## Ga2TeSe (P3m1), sheet, 2 layers
PBEsol+D3(BJ) results
remark: doubtful
valence band maximum below the vacuum level: 5.34 eV

## α-GeSe (Pnma), sheet, 3 layers
LDA results
CBM depth below vacuum: 3.92 eV
experimental value: GeSe (Pnma): electron affinity 4.27 eV (ionisation energy less the band gap)

## AlN (F-43m), O substituting for N, 1 in 27
r2SCAN+D3(BJ)-ATM results
calculated maximum bandgap in the neighbourhood of the Fermi energy: 3.888 eV
calculated gap between the highest occupied and lowest unoccupied levels: 0.000 eV
experimental value: undoped AlN (zinc blende, F-43m): band gap 5.34 eV (indirect)

## YAlO3 (R32)
MACE-MPA-0+D3(BJ) (machine-learned potential) results
elastic stiffness constant C$_{44}$: 73.99 GPa
maximum phonon frequency at Γ (simulation cell): 691.7 cm-1
Poisson's ratio from the Hill-averaged bulk and shear moduli: 0.310
longitudinal wave speed c$_L$ in a polycrystal: 7.773 km s⁻¹
polycrystalline transverse sound velocity: 4.075 km s⁻¹
Debye temperature (elastic): 601.0 K
experimental value: YAlO3 (Pnma): longitudinal speed of sound 8.127 km/s (isotropic value from measured K); YAlO3 (perovskite structure, Pnma): transverse speed of sound 4.57 km/s (polycrystal)

## MnSeO$_3$ (100) surface (Pnma), 12.0 Å thick layer
r²SCAN results
remark: not the ground state
magnetic moment: 1.00 μB per atom

## AlBN$_2$, two-dimensional (2D) nanosheet
SevenNet-0 (machine-learned potential) results
average two-dimensional elastic modulus E$_{2D}$: 122.2 N/m

## SnSi3 (Fmm2), (010) surface, 4.8 Å film, hydrogen-capped
r²SCAN results
calculated minimum direct energy gap: 2.139 eV

## AuIn2, (111) film, about 11 Å thick, with Al for the outermost In
PBEsol results
density of states within about 0.2 eV of the Fermi energy: 0.393 states/eV per atom

## face-centered cubic Rh (111) surface, 8.9 Å thick layer
r²SCAN results
density of states within about 0.2 eV of the Fermi energy: 1.501 states/eV per atom

## SnSi$_2$Ge$_3$ (P1), aluminum incorporated on the tin sublattice (Al$_{Sn}$) (site 2 of 2), substitution level 1/4
rev-vdW-DF2 results
remark: doubtful: it includes the strain energy of another functional's geometry
energy of substitution: -0.25 eV

## WMoSi4 (Cmmm), (010) surface, 3.9 Å film
PBEsol results
density of states within about 0.2 eV of the Fermi energy: 1.100 states/eV per atom

## In$_2$Ga$_2$AlP$_5$ (R3m)
PBE results
ΔH$_f$: -0.36 eV/atom